{"compound": "TeO₃ (tellurium trioxide)", "space_group": "R3̄c, #167", "system": "pressurized to 10 GPa", "method": "HSE06@PBE", "computed Eg^dir [eV]": 2.929}
{"compound": "AgScF₄", "space_group": "R3̄m, #166", "method": "rev-vdW-DF2", "computed Eg^dir [eV]": 2.493}
{"compound": "AlSb", "space_group": "F-43m", "lab value": "smallest direct gap = 2.32 eV", "method": "GW (G0W0 from PBE)", "computed Eg^dir [eV]": 2.393}
{"compound": "alpha-quartz-type carbon dioxide", "system": "pressurized to 2.5 GPa", "method": "HSE06@PBE", "computed Eg^dir [eV]": 8.840}
{"compound": "h-boron nitride", "system": "pressurized to 4.5 GPa", "lab value": "BN (hexagonal (h-BN), P63/mmc): smallest direct gap = 6.45 eV (film, doped, 300 K, photocurrent excitation spectroscopy)", "method": "GW (G0W0 from PBE)", "computed Eg^dir [eV]": 4.622}
{"compound": "PbHfO₃ (lead hafnate)", "space_group": "Imma, #74", "lab value": "PbHfO3 (perovskite, Pbam): band gap = 3.4 eV (optical measurement)", "method": "DFT (PBE)", "computed Eg^dir [eV]": 2.347}
{"compound": "Ga₃Al₂BN₆", "space_group": "P3m1, #156", "system": "cell parameters taken from Sc₃Al₂BN₆", "method": "DFT (PBE)", "computed Eg^dir [eV]": 1.772}
{"compound": "ordered Ga₀.₅Al₀.₅As", "space_group": "P3m1, #156", "method": "DFT-LDA", "computed Eg^dir [eV]": 0.631}
{"compound": "hexagonal La2O3", "space_group": "P-3m1", "system": "-2.4% biaxial strain in the (0001) plane, other dimensions held", "lab value": "La2O3 (C-form, Ia-3): optical gap = 5.6 eV (film, onset of strong absorption, UV absorption edge)", "method": "DFT-LDA", "computed Eg^dir [eV]": 3.783}
{"compound": "cubic lithium sulfide", "method": "RPBE", "computed Eg^dir [eV]": 4.188}
{"compound": "SnWO5", "space_group": "Cc", "system": "-2% uniaxial strain along [010]", "method": "AM05", "computed Eg^dir [eV]": 1.532}
{"compound": "cubic zinc telluride", "system": "+3% (001) biaxial strain, out-of-plane dimension fixed", "lab value": "unstrained ZnTe (F-43m): band gap = 2.26 eV", "method": "HSE06@PBE", "computed Eg^dir [eV]": 1.831}
{"compound": "SrHfSi3O9", "space_group": "P-6c2", "system": "on the lattice of BaHfSi3O9", "method": "SCAN", "computed Eg^dir [eV]": 5.209}
{"compound": "Sc₂InGaO₆", "space_group": "R3, #146", "method": "DFT (PBE)", "computed Eg^dir [eV]": 3.167}
{"compound": "antifluorite rubidium sulfide", "space_group": "Fm3̄m, #225", "system": "(001)-plane biaxial strain: -1%", "method": "HSE06@PBE", "computed Eg^dir [eV]": 3.292}
{"compound": "ordered Ge₀.₂₅Si₀.₇₅", "space_group": "P3, #143", "method": "HSE06@PBE", "computed Eg^dir [eV]": 1.242}
{"compound": "KLuS₂ (potassium lutetium sulfide)", "space_group": "R3̄m, #166", "method": "HSE06@PBE", "computed Eg^dir [eV]": 4.318}
{"compound": "LaCuAsCl", "space_group": "R3m, #160", "method": "DFT (PBE)", "computed Eg^dir [eV]": 1.892}
{"compound": "ordered InP₀.₅As₀.₅", "space_group": "P4̄m2, #115", "method": "LAK", "computed Eg^dir [eV]": 0.847}
{"compound": "orthorhombic yttrium chromite", "system": "AFM stacking of FM (001) layers", "lab value": "YCrO3 (Pnma): ordered moment = 2.96 μB (for Cr, 4.2 K)", "method": "HSE06 hybrid DFT", "computed Eg^dir [eV]": 4.176, "largest atomic spin magnetic moment [Bohr magnetons]": 2.850}
{"compound": "fluorite hafnium oxide", "lab value": "HfO2 (phase not stated): smallest direct gap = 5.9 eV", "method": "GW (G0W0 from PBE)", "computed Eg^dir [eV]": 5.286}
{"compound": "SnSi₅C₆", "space_group": "C2, #5", "system": "(100)-plane biaxial strain: +1.6%", "method": "GLLB-SC", "computed Eg^dir [eV]": 2.632}
{"compound": "wurtzite aluminum nitride", "lab value": "band gap = 6.2 eV (wurtzite, 300 K, direct)", "method": "PBE0", "computed Eg^dir [eV]": 6.274}
{"compound": "anti-Ruddlesden-Popper Ca₄Sb₂O", "system": "(001)-plane biaxial strain: -2%", "method": "PBE0@PBE", "computed Eg^dir [eV]": 2.612}
{"compound": "WSe₃ (tungsten triselenide)", "space_group": "P4/ncc, #130", "method": "DFT (PBE)", "computed Eg^dir [eV]": 0.604}
{"compound": "cubic lanthanum aluminate", "space_group": "Pm3̄m, #221", "system": "-3% axial strain in the [110] direction", "lab value": "unstrained LaAlO3 (R-3c): band gap = 5.6 eV (single crystal, optical measurement)", "method": "HSE06@PBE", "computed Eg^dir [eV]": 5.006}
{"compound": "GeSe (germanium selenide)", "system": "atomically thin sheet, under an in-plane biaxial strain of -2%", "method": "DFT (PBE)", "computed Eg^dir [eV]": 0.994}
{"compound": "HfZrTi2O8", "space_group": "P2", "method": "DFT-LDA", "computed Eg^dir [eV]": 2.708}
{"compound": "Ga₂Al₂P₃As", "space_group": "Amm2, #38", "system": "applied [001]–[010] shear of +1.8%", "method": "HSE06@PBE", "computed Eg^dir [eV]": 2.159}
{"compound": "cubic RbPbI3", "space_group": "Pm-3m", "method": "PBEsol0", "computed Eg^dir [eV]": 2.544}
{"compound": "ordered Sc₀.₆In₀.₄N", "space_group": "I4/mmm, #139", "system": "(001)-plane biaxial strain: +3%", "method": "DFT (PBE)", "computed Eg^dir [eV]": 0.615}
{"compound": "ordered Ge₂.₅Si₀.₅N₄", "space_group": "Pm, #6", "system": "+2.25% axial strain in the [010] direction", "method": "GLLB-SC", "computed Eg^dir [eV]": 3.679}